First-principles data

Q: What does PW91 give for Ga6NP5 in C222?
A: The theoretical electronic band gap is 0.77 eV.

Task: estimate the PBE+D3(BJ) result for Hf2SSe2Te in P3m1 (1.5 GPa).
Answer: lattice parameter a 3.679 Å, length of lattice vector c 12.08 Å, volumetric mass density 7.911 g cm⁻³, avg. NN distance rNN 2.647 Å, minimum first-shell distance around Hf 2.541 Å and maximum first-shell Hf–neighbour separation r_max 2.863 Å

Task: estimate the r2SCAN result for ZrTa2C3 in C2/m (C2/m order).
Answer: DOS within ~0.4 eV of EF 0.272 states/eV per atom

Task: estimate the LDA result for a 2D slab of WNbTe4 (both in-plane lattice constants changed by +4%).
Answer: DOS within ~0.2 eV of EF 0.681 states/eV per atom

Task: estimate the vdW-DF-cx result for GeSiO4 in I-4 (-1% uniaxial strain along [001]).
Answer: theoretical electronic band gap 4.85 eV

Task: estimate the r2SCAN result for a 2D slab of GeSb2Te4.
Answer: CBM depth below vacuum 4.17 eV

Q: What does LDA give for ordered InAs0.5Sb0.5 in P-4m2 (lattice fixed to that of In2PSb)?
A: The elastic constant C44 is 31.90 GPa, the isotropic Poisson ratio (VRH) is 0.336, the aggregate compressional wave velocity VP is 4.025 km/s, the isotropic aggregate VS is 2.001 km/s and the Debye temperature ΘD from the average sound velocity is 217.4 K.

Q: What does MACE-MPA-0+D3(BJ) (machine-learned potential) give for La2TiBiO6 in R3?
A: The elastic constant C44 is 37.30 GPa, the isotropic Poisson ratio (VRH) is 0.355, the aggregate compressional wave velocity VP is 4.394 km/s, the isotropic aggregate VS is 2.081 km/s and the Debye temperature ΘD from the average sound velocity is 276.6 K.

Q: What does SevenNet-l3i5 (machine-learned potential) give for MgSiN2 in P3m1?
A: The Hill shear modulus is 66.88 GPa, the Hill Young's modulus EH is 176.1 GPa, the elastic constant C11 is 292.1 GPa, the elastic constant C12 is 145.1 GPa, the elastic constant C13 is 76.87 GPa and the elastic constant C33 is 271.3 GPa.
When MgSiN2 (Pna21) is measured, the shear modulus is 113 GPa (powder) and the Young's modulus is 281 GPa (powder).

Q: What does SevenNet-l3i5 (machine-learned potential) give for TlI-type AgCl?
A: The total energy with respect to the NaCl-type structure is 30.72 meV atom⁻¹.

Q: What does PBE+U give for delafossite AuAlO2 in R-3m?
A: The theoretical electronic band gap is 0.53 eV.

Task: estimate the TPSS result for Hf2VN3 in P2/m (remark: doubtful: it includes the strain energy of another functional's geometry).
Answer: enthalpy of formation -1.57 eV/atom

Q: What does PBEsol give for Zn2GeSiN4 in Pc?
A: The hole effective mass (harmonic mean over directions) is 0.706 m0.

Q: What does PET-OMat-S (machine-learned potential) give for ordered Ta0.5Nb0.5N in C2?
A: The volume is 11.0 A^3/atom.

Task: estimate the r2SCAN result for ordered Sc0.875In0.125N in Cmmm.
Answer: electron effective mass m* 0.28 m0

Task: estimate the PET-OMat-S (machine-learned potential) result for Sr2ZrSnO6 in I4/m (-2% biaxial strain in the (110) plane).
Answer: volume 13.6 A^3/atom